First-principles data

crystal; symmetry; case; functional; remark; result; experiment
AsGa2BN4; Pm; -; DFT (PBE); without LO-TO splitting; top zone-centre optical mode 1139 cm⁻¹; -
ordered GaTe0.25Se0.75; P3m1; +2.4% (0001) biaxial strain, out-of-plane dimension fixed; PET-OMat-S+D3(BJ) (machine-learned potential); -; "strain energy 9.477 meV per atom; half-trace of the in-plane stress tensor (compression negative) 2.324 GPa"; -
FeRu; Pm-3m; -; vdW-DF-cx; -; E_form 0.19 eV/atom; -
zinc-blende GaAs; F-43m; -; PBE0@PBE; -; calculated VBM–CBM gap 1.79 eV; band gap 1.43 eV (bulk)
HgY; Pm-3m; biaxial ε_∥ = +2%, (001) plane; rSCAN; -; "density of states N(E) averaged over approximately E_F ± 0.2 eV 0.802 states/eV per atom; mean carrier speed at the Fermi energy 4.539 10⁵ m/s; strain energy 5.824 meV per atom; half-trace of the in-plane stress tensor (compression negative) 1.816 GPa"; -
Ga2AlSb3; P3m1; -; HSE06@PBE; -; calculated direct band gap 0.905 eV; -
Bi3Ni4Sb; P-6m2; -; DFT (PBE); -; calculated VBM–CBM gap 0.00 eV; -
Hf3Zn; Pmm2; on the lattice of Ta3Zn; DFT (PBEsol); -; density of states N(E) averaged over approximately E_F ± 0.2 eV 0.760 states/eV per atom; -
NbBa2ScO6; Amm2; in the ScPb2NbO6 lattice; RPBE; -; hole eff. mass (directional harmonic avg.) 1.792 m₀; -
MoW2O9; Cmmm; under +1.12% shear between [010] and [100]; DFT (PBEsol); -; "⟨d_NN⟩ 1.900 Å; shortest bond length from W to its first coordination sphere 1.900 Å; longest W–neighbour distance in the first coordination sphere 1.912 Å"; -
rock-salt MgS; Fm-3m; -; AM05; without LO-TO splitting; top zone-centre optical mode 241 cm⁻¹; highest zone-centre phonon 240 cm⁻¹ (infrared spectroscopy)
Mg2SbCl; R3m; -; PBE+D3(BJ); -; lowest q = 0 optical phonon frequency ν_opt (minus sign if imaginary) 88.22 cm⁻¹; -